Calculated properties

[PBEsol+D3(BJ)] Bi2K2RbCs3 (space group P3m1) (remark: doubtful: it includes the strain energy of another functional's geometry): enthalpy of formation = -0.40 eV per atom
[DFT-r2SCAN] Mn2V (space group I4/mmm): average volume per atom = 11.3 A^3/atom
[PET-OMAD-S+D3(BJ) (machine-learned potential)] tetragonal BiOBr (space group P4/nmm), -1.5% biaxial strain in the (001) plane (remark: doubtful: it relaxed to a cell whose proportions differ from the given one's by over 8%): average volume per atom = 19.3 A^3/atom; vs observed: unstrained BiOBr (P4/nmm): volume 20.64 Å³/atom (diffraction)
[DFT-HSE06] Ba3Ca2Nb4O15 (space group P3m1): ρ = 5.585 g cm⁻³, mean NN distance = 2.051 Å, lattice constant a = 5.708 Å, lattice parameter c = 11.63 Å
[DFT-PBEsol] K2In2S3Te (space group C2): average electron effective mass = 0.30 m_0
[HSE06+D3] C4H5F3O3 (space group P-1), at 1.5 GPa: calculated direct gap Eg,dir = 6.902 eV
[DFT-r2SCAN] NiRbF6 (space group R-3m), on the lattice of RbPdF6: mean NN distance = 1.918 Å, avg. NN distance at the Ni site (6 neighbors) = 1.767 Å
[r2SCAN+D3(BJ)] C24H15F6O8PSe8 (space group P-1) (remark: without LO-TO splitting): highest-frequency Γ mode without LO–TO splitting = 3614 cm^-1
[r2SCAN+SOC] W6Mo2Nb2Ta (space group Cm), -3% biaxial strain in the (100) plane: calculated band gap = 0.00 eV
[DFT-r2SCAN] PtCo3Ir (space group R3m): enthalpy of formation = 0.01 eV per atom
[TASK] Sc2S2Te (space group Immm), +3% biaxial strain in the (001) plane, other dimensions held: calculated direct gap Eg,dir = 2.105 eV
[DFT-PBEsol] W2V5Ti (space group I4/mmm) (remark: without LO-TO splitting): highest-frequency Γ mode without LO–TO splitting = 283 cm^-1
[LDA+SOC] InAu2Sc3 (space group P4/mmm): density of states N(E) averaged over approximately EF ± 0.2 eV = 0.827 states/eV per atom
[rev-vdW-DF2] InSn4AuSb4 (space group P2), -1% uniaxial strain along [001] (remark: doubtful): density of states N(E) averaged over approximately EF ± 0.2 eV = 0.485 states/eV per atom
[PBE0] Ga4BPAs4 (space group Imm2), -1% biaxial strain in the (100) plane: calculated direct gap Eg,dir = 1.638 eV
[OFR2] Ta4WCrZr2C8 (space group P-1), -1.5% biaxial strain in the (001) plane: density of states N(E) averaged over approximately EF ± 0.4 eV = 0.315 states/eV per atom, degree of spin polarisation around EF = -2.50 %, highest spin moment of any atom = 2.230 μ_B
[DFT-r2SCAN] Sn2Zn2GeO8 (space group C2/m): lattice constant a = 11.02 Å, lattice parameter b = 3.126 Å, lattice parameter c = 10.36 Å, ρ = 5.807 g cm⁻³, mean NN distance = 1.944 Å, angle between the a and c axes of the conventional cell = 114.2 deg
[DFT-r2SCAN] AlScCu2O4 (space group R-3m): average electron effective mass = 0.66 m_0
[DFT-PBEsol] Ni2TaZn (space group P4/mmm): average volume per atom = 12.7 A^3/atom
[DFT (LDA)] CaNi2Al (space group P4/mmm): density of states N(E) averaged over approximately EF ± 0.2 eV = 0.544 states/eV per atom
[DFT-PBEsol] VCuO3 (space group Im-3): density of states N(E) averaged over approximately EF ± 0.4 eV = 0.523 states/eV per atom
[DFT (LDA)] TlAgPdZr (space group F-43m): density of states N(E) averaged over approximately EF ± 0.2 eV = 0.399 states/eV per atom, mean carrier speed at the Fermi energy = 5.162 10⁵ m/s
[HSE06+D3] C5FeO5 (space group C2/c), +1.2% biaxial strain in the (100) plane: average volume per atom = 16.2 A^3/atom; vs observed: unstrained C5FeO5 (C2/c): volume 16.01 Å³/atom (diffraction)
[GFN1-xTB (tight binding)] MoWS3Se, two-dimensional (2D) nanosheet, -1% uniaxial strain in its plane, at right angles to a shortest lattice vector: calculated direct gap Eg,dir = 1.779 eV
[DFT-PBEsol] CuZnSi2O6 (space group R3): net magnetization = 0.10 μB per atom
[DFT-PBEsol] NiPtFe4 (space group P6/mmm), -2% biaxial strain in the (0001) plane: net magnetization = 1.23 μB per atom
[PBEsol+D3] Hg2Mg2S3Se (space group R3m): harmonic mean of the directional hole effective masses = 0.242 m_0
[DFT-r2SCAN] tetragonal Fe4YBaO7: calculated band gap = 0.00 eV
[DFT (LDA)] RuFeCoGa (space group F-43m): enthalpy of formation = -0.13 eV per atom
[WC] Ru2Co2GeSi (space group P4mm): net magnetization = 0.37 μB per atom
[DFT-PBEsol] Ag2BeGeS4 (space group I-42m), on the lattice of BeAg2SnS4: elastic modulus C33 = 92.69 GPa, elastic modulus C44 = 34.94 GPa, ν_VRH = 0.294, longitudinal wave velocity of the polycrystalline aggregate = 4.588 km/s, polycrystalline transverse sound velocity = 2.479 km/s, Debye temperature ΘD from the average sound velocity = 301.0 K
[DFT-r2SCAN] Ba2Sb2O7 (space group C2/m): ρ = 4.763 g cm⁻³, mean NN distance = 2.019 Å, lattice constant a = 6.866 Å, lattice parameter b = 11.42 Å, lattice parameter c = 5.777 Å, angle between the a and c axes of the conventional cell = 104.1 deg